Within DFT (PBEsol), Zn substituting for Fe in FeCoPtNi (space group P2/m) (25% Zn) is found to have a cell length a of 4.353 Å, a unit-cell parameter b of 2.639 Å, a unit-cell parameter c of 4.397 Å, a doped-site bond distance d_avg, averaged over the 12 nearest neighbours of 2.599 Å and a relative change in mean atomic volume of 0.542 %.
Within DFT (PBE), Va_Se^{0} in a sheet of ordered GaTe0.5Se0.5 (36 atoms per supercell) (remark: doubtful) is found to have an ionization potential (IP) of 4.87 eV.
The (010) surface of NaBiS2 (space group Fdd2) (8.7 Å film) was studied in DFT (PBEsol), where its specific surface energy equals 0.32 J/m2.
Within DFT (PBE), the (100) facet of tetragonal Co2ZrSi2 (space group No. 139) (9.3 Å thin film) is found to have a DOS near EF (about ±0.2 eV) of 0.929 states/eV per atom.
Within PBE+D4, In_Ga^{0} in rhombohedral LuIn2GaO6 (space group No. 146) (40-atom supercell, referenced to the pure elements) (remark: doubtful: it includes the strain energy of another functional's geometry) is found to have a defect formation energy of 0.49 eV.
The (11-20) surface of CdHgSeTe (space group P3m1) (8.8 Å film) was studied in DFT (LDA), where its calculated electronic band gap equals 0.97 eV.
Va_N^{0} (next to 4 In and 2 Sc) in tetragonal ordered Sc0.5In0.5N (space group No. 123) (32-atom supercell, referenced to the pure elements) was studied in SevenNet-l3i5+D3(BJ) (machine-learned potential), where its defect formation energy equals 1.60 eV.
Within HSE06@PBE, Zr substituting for Hf (site 2 of 2) in Hf2GeSiO8 (space group I-4) (1 in 4) is found to have a calculated largest energy gap near the Fermi level of 6.357 eV and a calculated HOMO-LUMO energy gap ΔEHL of 6.357 eV.
Within DFT (r2SCAN), the (100) facet of tetragonal Lu2Si3N4O3 (space group No. 113) (11.4 Å thin film) is found to have an electron affinity (EA) of 2.98 eV.
When bulk SiO2 (P42/mnm) is measured, the optical gap is 8.75 eV (single crystal, 290 K, optical absorption threshold). The (0001) facet of α-quartz SiO2 (space group No. 154) (10.9 Å thin film) was studied in HSE06@PBE, where its calculated Eg^dir equals 5.755 eV.
Within DFT (PBEsol), the (100) surface of MnP-type PdSi (space group Pnma) (16.6 Å film) is found to have an average nearest-neighbour interatomic distance of 2.417 Å, a film thickness measured between the outermost atomic centers of 15.64 Å and a smallest interatomic separation of 2.365 Å.
S substituting for N in Ga2NP (space group R3m) (1 in 7) was studied in DFT (LDA) (remark: doubtful: it includes the strain energy of another functional's geometry), where its substitution energy E_sub equals -0.77 eV.
An isolated sheet of rhombohedral GeBi2Te4 (space group No. 166) (layer number N = 1) was studied in DFT (r2SCAN), where its electron affinity (EA) equals 4.20 eV.
The (110) facet of zinc blende HgSe (space group No. 216) (13.0 Å thin film) was studied in DFT (PBEsol), where its electron affinity (EA) equals 5.03 eV.
Within DFT (PBEsol), Li_Mg in cubic Mg3Sc (space group No. 221) (site fraction 1/24) is found to have a substitution energy E_sub of 0.33 eV.
The (11-20) facet of rhombohedral LaY (space group No. 160) (3.7 Å thin film) was studied in DFT (PBE), where its average nearest-neighbour interatomic distance equals 3.434 Å, its film thickness measured between the outermost atomic centers equals 2.228 Å and its smallest interatomic separation equals 3.352 Å.
Cl_S (site 2 of 3) in a sheet of ordered GeS1.5Se0.5 (site fraction 1/18) was studied in DFT (PBE) (remark: doubtful), where its vacuum work function equals 5.83 eV.
Within PET-OMat-S (machine-learned potential), Cu_Mg in trigonal ordered Mg0.25Zn0.75O (space group No. 156) (site fraction 1/4) is found to have a substitution energy E_sub of 4.90 eV.
Within DFT (PBE), monoclinic Ge6Si (space group No. 12) is found to have a cell length a of 17.57 Å, a unit-cell parameter b of 4.046 Å, a unit-cell parameter c of 9.886 Å and an interaxial angle β in the conventional cell of 111.9 °.
The (110) facet of orthorhombic OsRuB4 (space group No. 25) (4.9 Å thin film) was studied in DFT (PBE) (remark: doubtful: it includes the strain energy of another functional's geometry), where its specific surface energy equals 2.12 J/m2.
O_i^{0} in tetragonal BaSr2Ti3O9 (space group No. 123) (30 atoms per supercell) was studied in DFT (PBEsol), where its displacement d_max of the most displaced host atom equals 0.493 Å.
Within DFT (PBEsol), P_Pd^{0} in orthorhombic NaPdPSe4 (space group No. 69) (28-atom supercell, referenced to the pure elements) is found to have a defect formation energy of 1.57 eV.
Va_Cd^{0} (5-fold site) in tetragonal Cd3SiO5 (space group No. 129) (36 atoms per supercell) was studied in PBE+D3, where its total magnetization of the cell equals 1.925 Bohr magnetons and its highest spin moment of any atom equals 0.360 Bohr magnetons.
The (100) facet of tetragonal LiFeP (space group No. 129) (9.2 Å thin film) was studied in r²SCAN+rVV10 (remark: doubtful: it includes the strain energy of another functional's geometry), where its specific surface energy equals 1.93 J/m2.